1. Fe4Co5 [I4/mmm], (301) surface, slab: large: RPBE ΔE_H (RPBE) -0.42 eV, ΔE_S (RPBE) -1.99 eV, difference in energy of adsorption (H minus S) at the GGA-RPBE level 1.57 eV
2. Ba3Sc2MoO9 [P-3m1, no. 164], V_O defect: the study of a defect (r2SCAN, against HSE06's band edges, with one trapped carrier's self-interaction removed) E_f(defect) at EF = (EV + EC)/2 for the most favorable chemical potentials -1.67 eV
3. Rh2WO6 [P42/mnm, no. 136], Ga_i defect: DFT (r2SCAN) Ga–host binding energy for a single guest atom -1.18 eV, excess volume of the cell with one added Ga atom over the pristine cell 15.9 Å³, Δμ_tot of the cell upon incorporation of a single Ga atom 2.62 Bohr magnetons
4. In2O3 (indium sesquioxide) [Pbcn, no. 60], (001) facet: DFT (r2SCAN) specific surface energy 1.5 J/m²
5. MgGa2Te4 [I-4, no. 82]: hybrid DFT (HSE06) enthalpy of formation -0.6 eV atom⁻¹
6. CuCdAlS3 [Cm, no. 8], P_S defect: the study of a defect (r2SCAN, along one configuration coordinate) Huang-Rhys factor of the defect 5.2, room-temperature spectral width of the acceptor emission 0.24 eV
7. PbIn2S4 [Pnma, no. 62]: hybrid DFT (HSE06) calculated E_gap 2.1 eV
8. Ag3GeS4 [I-42m]: r2SCANh net magnetic moment μ 0.0 μB/atom
9. wurtzite ZnO [P63mc]: DFT (r2SCAN) clamped-ion permittivity ε∞ computed with the r2SCAN functional 4.37; vs observed: electronic permittivity = 3.72
10. BaYCuTe3(010) surface [Cmcm, no. 63], slab: large: the study of adsorption in HSE06 (starting from r2SCAN's structures) (remark: at this coverage) E_ads(H) from HSE06 0.98 eV
11. Ba3Si2As4 [C2/c]: r2SCAN+rVV10 volume per atom 30 A^3/atom; vs observed: volume = 30.00 Å³/atom (diffraction)
12. Cd2Nb2O7 [Fd-3m], (110) surface: r2SCAN+rVV10 (remark: a learned potential puts a cut that couldn't be used 0.19 J/m² lower; the crystal distorts in a learned potential) CBM depth below vacuum (semi-local functional) 5.15 eV, ionization potential (semilocal DFT) 7.69 eV